[r²SCAN] CdSnO2 (P4mm), using the MgSnO2 cell parameters: calculated energy band gap = 0.71 eV
[GGA-PBEsol] HfZrO4 (Pmmn), -1.6% uniaxial strain along [100]: longest Zr bond length in the first coordination shell = 2.081 Å, mean transverse normal strain = 0.563 %
[r²SCAN] Hf3Ge2 (P4/mbm), -3% biaxial strain in (110), no Poisson relaxation: calculated energy band gap = 0.00 eV; vs measured: unstrained Hf3Ge2 (P4/mbm): band gap = 0 eV (metallic, no gap)
[HSE] CaPbTi2O6 (P4mm): calculated energy band gap = 3.05 eV
[r²SCAN] InPb2NbO6 (P4/mmm): heat of formation = -1.97 eV per atom
[SevenNet-l3i5 (machine-learned potential)] titanium ditelluride, freestanding sheet: average in-plane Young's modulus Y2D = 33.02 N/m
[GGA-PBEsol] CaCu2Si2 (I4/mmm), at 4 GPa: DOS near EF (about ±0.2 eV) = 0.297 states/eV per atom
[PBE+D3] K2IBr (P4/mmm): single-crystal elastic constant C33 = 36.02 GPa, single-crystal elastic constant C44 = 2.98 GPa
[PET-OMat-S (machine-learned potential)] CoNi3Al4 (P4/mmm), -0.75% isotropic strain within the (001) plane: cell volume per atom = 11.9 A^3/atom
[GGA-PBEsol] SrCaSn2O6 (P4/mmm): bulk elastic modulus = 159 GPa
[GGA-PBE] lead metaantimonate (R-3m) (remark: doubtful): hole effective mass mh* harmonically averaged over directions = 2.716 m0
[SevenNet-l3i5 (machine-learned potential)] BeMnSeS (Pmm2) (remark: not the ground state): heat of formation = -0.67 eV per atom